Calculated properties

DFT (PBE) run on Cd4S3Se (space group P3m1), -1% biaxial strain in the (0001) plane finished: directional harmonic mean hole mass ⟨1/m_h*⟩⁻¹ = 0.314 m0, strain energy per atom = 1.781 meV/atom, average in-plane stress (tensile positive) = -0.879 GPa
WC run on TaNbCo6 (space group P-6m2) finished: density of states within about 0.2 eV of the Fermi energy = 0.914 states/eV per atom
r2SCAN meta-GGA run on Heusler TiCo2Sn (space group Fm-3m, No. 225) finished: volume per atom = 14 Å³/atom; vs experiment: volume 14.02 Å³/atom (diffraction)
DFT (PBEsol) run on SrGe6N8 (space group Imm2), on the lattice of SrSi6N8 finished: directional harmonic mean hole mass ⟨1/m_h*⟩⁻¹ = 1.186 m0
DFT (PBE) run on Ru2GeSi (space group P21, No. 4), -1.6% strain applied along the [010] axis (remark: doubtful: the gap is so narrow that the bands may be crossed or inverted) finished: calculated band gap E_g = 0.1 eV; vs experiment: unstrained RuSi0.5Ge0.5 (alloy, P213): band gap 0.2 eV (electrical transport)
DFT-LDA run on In2Al2SbPAs2 (space group P1, No. 1), P1-ordered, unlike-pair fraction 67% (remark: doubtful: it includes the strain energy of another functional's geometry) finished: energy difference ΔE with respect to the Pm ordered configuration = -2.161 meV/atom
PET-OMat-S (machine-learned potential) run on Y3InC (space group Pm-3m) finished: volume per atom = 24 Å³/atom
DFT (PBE) run on ScGaN2 (space group C2, No. 5) finished: average of the 6 shortest interatomic distances from the Ga site = 2.183 Å